Within PBEsol, a gallium substitutional on aluminum in Al2Cu (space group Immm) (1 in 18) is found to have a lattice constant a of 2.803 Å, a lattice constant b of 3.765 Å, a lattice constant c of 8.129 Å, a mean distance from the doped site to its 12 nearest neighbours of 2.739 Å and a change in volume per atom of 0.030 %. Within PBE, a (001)-oriented surface of WPt (space group Pmma) (19.9 Å film) is found to have a work function of 5.14 eV. A sheet of ZrSnSe4 (space group P2/m) (1 layer) was studied in r²SCAN (remark: doubtful: it includes the strain energy of another functional's geometry), where its formation energy equals -0.92 eV/atom. A (100)-oriented surface of VWN2 (space group Imm2) (7.1 Å film) was studied in PBE, where its density of states within about 0.2 eV of the Fermi level equals 0.549 states/eV per atom. Within PBEsol, a (001)-oriented surface of CdSe2O5 (space group C2/c) (13.1 Å film) is found to have an electron affinity of 3.51 eV. A neutral tin vacancy in a sheet of SnSb2Te4 (28-atom cell) was studied in vdW-DF, where its work function equals 5.07 eV. Within PBE+D3(BJ), a cadmium substitutional on gallium (site 2 of 6) in ordered In0.25Ga0.75Se0.625S0.375 (space group P3m1) (5.56% Cd) is found to have a lattice constant a of 3.787 Å, a lattice constant c of 31.51 Å, a mean distance from the doped site to its 4 nearest neighbours of 2.603 Å and a change in volume per atom of 0.189 %. Within r²SCAN, a (110)-oriented surface of SiO2 (silica) (space group C2221) (4.3 Å film) is found to have an ionization energy of 8.76 eV. In experiments on SiO2 (amorphous), the ionisation energy is 9.4 eV. Within PET-OMat-S+D3(BJ) (machine-learned potential), ordered Mg0.375Zn0.625Se0.75Te0.25 (space group P1) is found to have a shear modulus (Hill average) of 19.30 GPa, a Young's modulus (Hill average) of 51.49 GPa, a highest zone-centre vibration of the computed cell of 318.0 cm⁻¹, an energy of mixing from Zn4Se3Te and Mg4Se3Te in the Cm structure of 10.74 meV/atom, a Poisson's ratio (Hill average) of 0.334 and a longitudinal speed of sound in a polycrystal of 4.091 km/s. A (100)-oriented surface of α-PbO2-type germanium dioxide (4.3 Å film) was studied in r²SCAN, where its electron affinity equals 5.77 eV. A (11-20)-oriented surface of AlBN2 (space group R3m) (5.7 Å film) was studied in rev-vdW-DF2, where its electron affinity equals 2.84 eV. A (11-20)-oriented surface of In3PAs2 (space group P3m1) (8.5 Å film) was studied in PET-OMAD-S (machine-learned potential), where its surface energy equals 0.56 J/m2. W2CuAl5 (space group Cmmm) (under +1.6% of biaxial strain in the (110) plane) was studied in PBE, where its density of states within about 0.4 eV of the Fermi level equals 0.178 states/eV per atom. Within rVV10, a neutral tellurium vacancy (next to 1 Pd, 2 Pt and 1 Te) in PtPdTe4 (space group P21/c) (24-atom cell, from the pure elements) (remark: doubtful) is found to have a formation energy of 1.52 eV. Within PBE0@PBE, ordered GeTe0.25Se0.75 (space group R3m) is found to have a calculated band gap of 1.24 eV. Within PBE+D3, ordered In0.5Al0.5P (space group R3m) is found to have a calculated widest gap near the Fermi level of 1.237 eV and a calculated gap between filled and empty levels of 1.237 eV. Experiment gives In0.5Al0.5P (zincblende random alloy, F-43m) a smallest direct gap of 2.6 eV (film, low-temperature optical absorption). Within HSE06, the (010) surface of Cu2SnS3 (space group Cc) (5.7 Å film) is found to have an ionization energy of 5.58 eV. In experiments on Cu2SnS3 (Cc), the ionisation energy is 5.18 eV (powder, photoemission yield spectroscopy). Within PET-OMat-S (machine-learned potential), a (110)-oriented surface of NbNiSi (space group F-43m) (7.9 Å film) is found to have a surface energy of 1.81 J/m2. Within PBE, a (11-20)-oriented surface of CuPt-ordered InAs0.5Sb0.5 (6.7 Å film) (remark: doubtful: it includes the strain energy of another functional's geometry) is found to have a surface energy of 0.42 J/m2. Within PBEsol, the (001) surface of Mg4Ni3 (space group C2/m) (5.3 Å film) is found to have a density of states within about 0.2 eV of the Fermi level of 0.773 states/eV per atom. A (11-20)-oriented surface of HfZrCO (space group R3m) (4.9 Å film) was studied in PBEsol, where its density of states within about 0.2 eV of the Fermi level equals 0.560 states/eV per atom. Within PBE, a (010)-oriented surface of ordered NbAs0.5P0.5 (space group Imm2) (5.1 Å film) is found to have a work function of 4.38 eV. Within PBEsol, a zirconium substitutional on niobium in Cr3Si-type triniobium aluminide (1 in 24) is found to have a density of states within about 0.4 eV of the Fermi level of 1.259 states/eV per atom. Within PBE, the (010) surface of Pb2O3 (space group P21/c) (11.5 Å film) is found to have a surface energy of 0.52 J/m2.